DFT results

compound  symmetry  functional  remark  E_form [eV/atom]  experiment
rhombohedral Cd2SbBr  #166  PBE  -  -0.26  -
trigonal InGa2Sb3  #156  PBEsol+D3(BJ)  -  -0.03  -
Nb2SSe3  P3m1  r²SCAN  doubtful: it includes the strain energy of another functional's geometry  -1.02  -
triclinic dimagnesium diborate  #2  r²SCAN  doubtful: it includes the strain energy of another functional's geometry  -2.89  -
hexagonal LiTlIn2C2  #187  PET-MAD-S 1.6 (machine-learned potential)  -  0.31  -
cubic La2CoHfO6  #225  r²SCAN  not the ground state; doubtful: it includes the strain energy of another functional's geometry  -3.15  -
hexagonal InB2Sb3  #187  PBE+D3(BJ)  -  0.60  -
monoclinic ZnCd5Se5Te  #8  PET-MAD-S 1.6 (machine-learned potential)  -  -0.74  -
hexagonal tricopper germanide  #187  r2SCAN+D3(BJ)  doubtful: it includes the strain energy of another functional's geometry  0.19  -
monoclinic Si5Ge7  #8  BLYP  -  0.04  -
orthorhombic CoAsP  #61  PBE  -  -0.44  -
orthorhombic Ag3Zn3Ga2  #25  PET-OMat-S (machine-learned potential)  -  -0.02  -
delta-GaSe  P63mc  RPBE+D3  -  -0.62  GaSe (phase not stated): formation enthalpy = -161.2 kJ/mol
rhombohedral Zn2Ga3AlO8  #166  PBEsol  -  -2.09  -
GdZrCo12P7  P-6  PBE+U  -  -0.80  -
rhombohedral Mg2Zn3Se2Te3  #160  PBE  -  -0.73  -
Pt2Si  P63/mmc  PBE  -  -0.44  Pt2Si (I4/mmm): formation enthalpy = -0.64 eV/atom (298.15 K, calorimetry)
trigonal RuWCN  #156  SevenNet-l3i5 (machine-learned potential)  -  0.19  -
orthorhombic NaAuO  #67  PBE  -  -0.74  -
monoclinic In4YAl3N8  #8  PET-MAD-S 1.6 (machine-learned potential)  -  -0.81  -
monoclinic hafnium germanate  #14  MACE-MPA-0 (machine-learned potential)  -  -2.68  -
LiLa2ZnIn2  P-6m2  PBE  -  -0.39  -
LaLuB6C6  R3m  PBEsol  -  -0.05  -
tetragonal thallium(I) tetrachloroaluminate  #140  LDA  doubtful: it includes the strain energy of another functional's geometry  -1.40  -